Benchmark for Rb3Cr2Cl9 (P63/mmc)

### Lattice constant c
| source | value | notes |
|---|---|---|
| experiment | 17.633 Å | single crystal, 296 K, single-crystal X-ray diffraction |
| r2SCAN | 17.79 Å | calculated |
| PBEsol | 17.66 Å | calculated |

### Lattice constant a
| source | value | notes |
|---|---|---|
| experiment | 6.988 Å | single crystal, 296 K, single-crystal X-ray diffraction |
| PBEsol | 6.94 Å | calculated |
| r2SCAN | 7.023 Å | calculated |